DFT results

When Ga2BiSbSe8 (space group Cmmm) is calculated with r²SCAN (remark: without LO-TO splitting), the top zone-centre optical mode is 220 cm-1.
We ran PBEsol on Ti3Zn2Al (space group P4/mmm) (remark: without LO-TO splitting) and found that its top zone-centre optical mode is 318 cm-1.
We ran PET-OMat-S (machine-learned potential) on CaMgGa3 (space group I-4m2) (remark: without LO-TO splitting) and found that its top zone-centre optical mode is 251 cm-1.
We ran HSE06 on Sc2FeCuCo4C2 (space group I4/mmm) (at p = 2 GPa) (remark: without LO-TO splitting) and found that its top zone-centre optical mode is 749 cm-1.
When In6As5N (space group P31m) (-1% biaxial strain in the (10-10) plane) is calculated with PBEsol (remark: without LO-TO splitting), the top zone-centre optical mode is 489 cm-1.
We ran PBEsol on KNaTa2O6 (space group Fm-3m) ((001) biaxial strain, ε = -4.5%) (remark: without LO-TO splitting) and found that its top zone-centre optical mode is 1113 cm-1.
When Ni2PbO4 (space group Fd-3m) is calculated with HSE06 (remark: without LO-TO splitting), the top zone-centre optical mode is 644 cm-1.
When In2C3N6 (space group C2/m) (+3% uniaxial strain along [100], other dimensions held) is calculated with PBEsol (remark: without LO-TO splitting), the top zone-centre optical mode is 2079 cm-1.
When PbSc2SnO6 (space group R3) is calculated with MACE-MPA-0+D3(BJ) (machine-learned potential) (remark: without LO-TO splitting), the top zone-centre optical mode is 635 cm-1.
When Ta2Ni2Sn (space group Cmmm) is calculated with PET-OMat-S (machine-learned potential) (remark: without LO-TO splitting), the top zone-centre optical mode is 284 cm-1.
We ran r²SCAN on MgRh2In (space group Fm-3m) (remark: without LO-TO splitting) and found that its top zone-centre optical mode is 283 cm-1.
We ran HSE06 on Y3Fe2Hg (space group P4/mmm) (remark: not the ground state; doubtful; without LO-TO splitting) and found that its top zone-centre optical mode is 177 cm-1.
When GaBPSb (space group I2_12_12_1) is calculated with PBEsol (remark: without LO-TO splitting), the top zone-centre optical mode is 626 cm-1.
When AgZnBi (space group C2/m) is calculated with HSE06 (remark: without LO-TO splitting), the top zone-centre optical mode is 156 cm-1.
In experiments on SnO2 (rutile, P42/mnm), the highest zone-centre phonon is 777 cm⁻¹ (single crystal, B2g mode). We ran MACE-MPA-0 (machine-learned potential) on SnO2 (space group I-4) (remark: without LO-TO splitting) and found that its top zone-centre optical mode is 736 cm-1.
When SbRuF6 (space group R-3) is calculated with PBEsol (remark: without LO-TO splitting), the top zone-centre optical mode is 527 cm-1.
When Ag3AuTeSe (space group R3) (-0.8% biaxial strain in the (0001) plane) is calculated with r²SCAN (remark: without LO-TO splitting), the top zone-centre optical mode is 194 cm-1.
We ran PET-OMat-S (machine-learned potential) on LuTaN2O (space group Pmc2_1) (remark: without LO-TO splitting) and found that its top zone-centre optical mode is 912 cm-1.
We ran PBEsol on RhAsSe (space group Pca21) (remark: without LO-TO splitting) and found that its top zone-centre optical mode is 284 cm-1.
We ran r²SCAN on Fr2ZnH4 (space group I4/mmm) (remark: without LO-TO splitting) and found that its top zone-centre optical mode is 1327 cm-1.
In the lab, unstrained SiC (3-layer polytype, F-43m) shows a highest zone-centre phonon of 795 cm⁻¹ (Raman). When 21R-SiC (space group R3m) (+1.2% uniaxial strain parallel to [1-100]) is calculated with PBEsol (remark: without LO-TO splitting), the top zone-centre optical mode is 934 cm-1.
When MgTlAlSeTe3 (space group P1) is calculated with HSE06 (remark: without LO-TO splitting), the top zone-centre optical mode is 341 cm-1.
When BaMgHg2Al2 (space group P-3m1) is calculated with r²SCAN (remark: without LO-TO splitting), the top zone-centre optical mode is 251 cm-1.
When TiCuPt (space group P63/mmc) is calculated with PBEsol (remark: without LO-TO splitting), the top zone-centre optical mode is 271 cm-1.